With DFT-LDA, we obtain for BaYAgS2Se (space group Cmcm) a calculated direct band gap of 1.525 eV. Calculations on Ca4AsS2Cl (space group I4/mmm) with HSE yield a calculated direct band gap of 2.269 eV. Calculations on Rb2Se (space group Fdd2) (in the unit cell of Cs2Se) with RS-DDH yield a calculated direct band gap of 3.269 eV. Calculations on InK2Cl5 (space group C2) with CAM-B3LYP+SOC yield a calculated direct band gap of 8.047 eV, an isotropic shear modulus μ (Hill approximation) of 3.51 GPa, a Hill Young's modulus E_H of 9.34 GPa, a Poisson's ratio from the Hill-averaged bulk and shear moduli of 0.330, a longitudinal sound velocity v_l (polycrystalline) of 2.546 km s⁻¹ and a transverse sound velocity v_t of the polycrystalline aggregate of 1.281 km s⁻¹. With HSE12, we obtain for AuPdSr2N (space group P4/mmm) (remark: doubtful) a calculated direct band gap of 0.688 eV. With DFT-LDA, we obtain for monoclinic Cu2GeS3 a calculated direct band gap of 0.244 eV. Measurements on it find a band gap of 1.59 eV (exciton photoluminescence). Calculations on ordered In0.8Al0.2Sb (space group R3m) with HSE yield a calculated direct band gap of 0.576 eV. Calculations on Au4Se4Br3F (space group P1) with HLE16 yield a calculated direct band gap of 0.730 eV.